Computed values

Crystal & Space group & System & Functional & Remark & ΔH$_f$ [eV per atom] & experiment \\
\hline
ScP & P63/mmc & started as NiAs type & AM05 & - & -1.4 & ScP (Fm-3m): formation enthalpy = -343 kJ/mol (298 K, Knudsen effusion at 1767-2209 K) \\
triclinic C$_{10}$H$_5$ClS$_3$ & P$\bar{1}$ & - & r2SCAN+D3(BJ) & - & 0.0 & - \\
orthorhombic intermetallic VMnIrCo & Pmmm & - & N12 & doubtful: it includes the strain energy of another functional's geometry & -0.3 & - \\
ScInAl2O6 & Cm & - & DFT-LDA & doubtful: it includes the strain energy of another functional's geometry & -3.1 & - \\
tetragonal hafnium palladium nickel germanide HfPd$_2$NiGe$_2$ & P$\bar{4}$m2 & - & rMS-RPBEl & doubtful: it includes the strain energy of another functional's geometry & -0.4 & - \\
tetragonal CaAl$_2$Se$_2$S$_2$ & P$\bar{4}$ & - & r2SCAN meta-GGA & - & -1.5 & - \\
monoclinic Mg$_2$CdGeSe$_4$ & Cm & - & rev-vdW-DF2 & - & -0.8 & - \\
orthorhombic iron aluminum silicide FeAlSi$_2$ & Cmcm & - & DFT-LDA & doubtful: it includes the strain energy of another functional's geometry & -0.5 & - \\
hexagonal vanadium manganese gallium carbide VMnGaC & P$\bar{6}$m2 & - & PET-OMat-S (machine-learned potential) & - & -0.4 & - \\
NiGaO3 & P63/mmc & - & WC & doubtful: it includes the strain energy of another functional's geometry & -1.2 & - \\
rhombohedral ScInSeTe$_2$ & R$\bar{3}$m & R-3m order with 33% unlike pairs & rev-vdW-DF2 & - & -0.8 & - \\
BaBi2PdO5 & P4/mbm & - & HSE06 hybrid DFT & - & -1.4 & - \\
rhombohedral indium gallium magnesium selenide InGaMgSe$_4$ & R3m & - & SevenNet-l3i5 (machine-learned potential) & - & -0.7 & - \\
cubic Si$_3$Sb$_4$ & P$\bar{4}$3m & - & WC & - & 0.2 & - \\
rhombohedral bismuth lanthanum gallium oxide Bi$_2$LaGaO$_6$ & R3 & - & HSE06 hybrid DFT & - & -1.9 & - \\
monoclinic Ga$_2$AlPTe$_3$ & Cm & - & MS2 & doubtful: it includes the strain energy of another functional's geometry & -0.4 & - \\
trigonal intermetallic Ce$_2$AgAuSn$_2$ & P3m1 & - & r2SCAN meta-GGA & - & -0.8 & - \\
cubic intermetallic RbBaHgBi & F$\bar{4}$3m & - & PET-MAD-S 1.6 (machine-learned potential) & - & -0.7 & - \\
Ti3Pt2NiSi3 & Cm & - & SCAN+rVV10 & doubtful: it includes the strain energy of another functional's geometry & -1.1 & - \\
tetragonal lanthanum lutetium potassium fluoride LaLuK$_2$F$_8$ & P4/mmm & - & GGA-PBEsol & - & -3.6 & - \\
tetragonal intermetallic Pd$_5$ZnBi & P4/mmm & - & DFT-LDA & doubtful: it includes the strain energy of another functional's geometry & -0.2 & - \\
monoclinic VSn$_2$S$_2$Se$_4$ & C2/m & - & r2SCAN+rVV10 & - & -0.6 & - \\
tetragonal Al$_4$CN$_2$S & I$\bar{4}$2m & - & RPA@r2SCAN & - & -1.1 & - \\
tetragonal Ag$_2$ZnGeTe$_4$ & I$\bar{4}$2m & - & r2SCAN meta-GGA & - & -0.2 & - \\